First-principles data

1. monoclinic Mn$_{3}$Pd$_{7}$ [No. 12]: DFT (r2SCAN) volume 14.9 A^3/atom
2. cubic TaRe [No. 221]: DFT (r2SCAN) volume 16.2 A^3/atom
3. CoH6C4O6 [P21/c]: r2SCAN+rVV10 volume 8.6 A^3/atom; vs measured: volume = 9.86 Å³/atom (20 K, diffraction)
4. half-Heusler FeTiTe: DFT (r2SCAN) volume 16.6 A^3/atom
5. monoclinic P (phosphorus) [No. 12]: r2SCAN+rVV10 volume 25.9 A^3/atom; vs measured: P (Cmce): volume = 19.03 Å³/atom (293 K, diffraction)
6. cubic Sr$_{3}$LaAu$_{4}$ [No. 229]: DFT (r2SCAN) volume 27.1 A^3/atom
7. antiperovskite trisodium oxybromide: DFT (r2SCAN) volume 18.7 A^3/atom
8. tetragonal AgAu$_{7}$Al$_{2}$ [No. 139]: DFT (r2SCAN) volume 18.0 A^3/atom
9. Rb2Mg3H8 [R-3m]: DFT (r2SCAN) volume 15.7 A^3/atom
10. hexagonal Na$_{3}$Ca$_{3}$AlAs$_{4}$ [No. 186]: DFT (r2SCAN) volume 25.0 A^3/atom; vs measured: volume = 25.07 Å³/atom (diffraction)
11. Fe2Si [P-3m1]: DFT (r2SCAN) volume 10.6 A^3/atom
12. trigonal ZrTaTe$_{4}$ [No. 164]: r2SCAN+rVV10 volume 28.9 A^3/atom
13. trirutile iron tellurate: r2SCAN+U volume 10.8 A^3/atom; vs measured: volume = 10.69 Å³/atom (diffraction)
14. orthorhombic Ca$_{3}$C$_{3}$Cl$_{2}$ [No. 63]: DFT (r2SCAN) volume 18.5 A^3/atom
15. monoclinic RaCaFe$_{4}$O$_{7}$ [No. 9]: r2SCAN+U volume 14.3 A^3/atom
16. monoclinic SnSe$_{3}$ [No. 11]: optB86b-vdW volume 27.5 A^3/atom